When chalcopyrite lithium gallium ditelluride (I-42d) is calculated with HSE06+D3 (remark: without LO-TO splitting), the highest optical phonon frequency at Γ is 364 cm⁻¹. As measured, LiGaTe2 (I-42d) has a highest zone-centre phonon of 340 cm⁻¹ (Raman and infrared spectra).
We ran r2SCAN+rVV10 on a (01-15) slab of rhombohedral elemental bismuth (R-3m) and found that its E_surf is 0.4 J/m2. Experiment gives Bi (phase not stated) a mean surface energy of 0.5 J/m² (513 K).
When calcium pyrovanadate (P-1) is calculated with r2SCAN+rVV10, the phonon thermal conductivity κph in the direction where it is highest, from the Boltzmann equation with r2SCAN at 300 K is 2.95 W m-1 K-1.
When Zn4Te3S (P-43m) is calculated with DFT-r2SCAN, the shear modulus of elasticity is 27 GPa and the Young's modulus (Y) is 70 GPa.